compound	space group	case	measured	functional	remark	result
InBAl2N4	Pm	-	-	mBJ	-	calculated smallest direct gap 2.877 eV
ordered AlP0.375As0.625	Amm2	lattice fixed to that of Ga8P3As5	-	r²SCAN	-	electron effective mass 0.31 electron masses
Hf2ZrSe6	-	nanosheet, +3% in-plane biaxial strain	-	PBE0@PBE	-	ionization energy 6.55 eV
NaRbAu2	Fm-3m	-	-	GGA-PBEsol	-	lowest optical phonon at the zone centre (negative if imaginary) 40.63 cm⁻¹
ordered PtSi0.25Ge0.75	Pm	biaxial ε∥ = +0.5%, (010) plane	-	GGA-PBEsol	-	volume 15.9 Å³ per atom
CoP	Pnma	-	formation enthalpy -35 kcal/mol (298 K)	LDA	-	formation energy -0.78 eV per atom
zinc-blende BP	-	biaxial ε∥ = +3%, (001) plane	unstrained BP (zinc blende, F-43m): highest zone-centre phonon 794 cm⁻¹ (300 K, Raman scattering)	SCAN	without LO-TO splitting	highest zone-center phonon 802 cm⁻¹
HfSi2O6	C222	under +5.4% shear between [100] and [010]	-	GGA-PBE	-	electron effective mass 0.60 electron masses